Simulation summary

Within PET-MAD-S 1.6 (machine-learned potential), intermetallic TaMo6 (R-3m) is found to have a volume per atom of 16.0 Å^3/atom.
barium copper nickel phosphide (Ba2CuNi3P8) (P-4m2) was studied in DFT (PBEsol), where its volume per atom equals 17.5 Å^3/atom.
Within r²SCAN+D3(BJ)-ATM, CuB2C8N8 (C2/m) is found to have a volume per atom of 14.9 Å^3/atom.
Ga3BNAs3 (Cm) was studied in DFT (PBEsol), where its volume per atom equals 17.4 Å^3/atom.
silver sulfide (Ag2S3) (Fdd2) was studied in r2SCAN meta-GGA, where its volume per atom equals 23.6 Å^3/atom.
intermetallic Zr2AgAl2 (P4/mbm) was studied in DFT (PBEsol), where its volume per atom equals 18.7 Å^3/atom.
Within HISS, Ti2Au2AlTl (P-4m2) is found to have a volume per atom of 19.6 Å^3/atom.
Within r²SCAN+rVV10, scandium indium gallium nitride (Sc2In2GaN5) (Immm) is found to have a volume per atom of 11.5 Å^3/atom.
Within PET-MAD-S 1.6 (machine-learned potential), CsBH4 (F-43m) is found to have a volume per atom of 16.5 Å^3/atom.
Within r2SCAN meta-GGA, rubidium palladium fluoride (RbPdF6) (R-3m) is found to have a volume per atom of 15.8 Å^3/atom.
lanthanum palladium nickel germanide (LaPdNiGe2) (P4/nmm) was studied in SOGGA, where its volume per atom equals 17.4 Å^3/atom.
Within r²SCAN+SOC, intermetallic Mg2PtSn (P63/mmc) is found to have a volume per atom of 19.4 Å^3/atom.
Ca4Bi2AsPO12 (Cm) was studied in MACE-MPA-0+D3(BJ) (machine-learned potential), where its volume per atom equals 14.5 Å^3/atom.
D024 TiNi3 was studied in SevenNet-l3i5 (machine-learned potential), where its volume per atom equals 11.7 Å^3/atom. Experiment gives it a volume of 11.67 Å³/atom (diffraction).
Within r2SCAN meta-GGA, Cs3La3TeS5 (Cm) is found to have a volume per atom of 34.6 Å^3/atom.
TlSbTeO6 (P312) was studied in r2SCAN meta-GGA, where its volume per atom equals 16.7 Å^3/atom.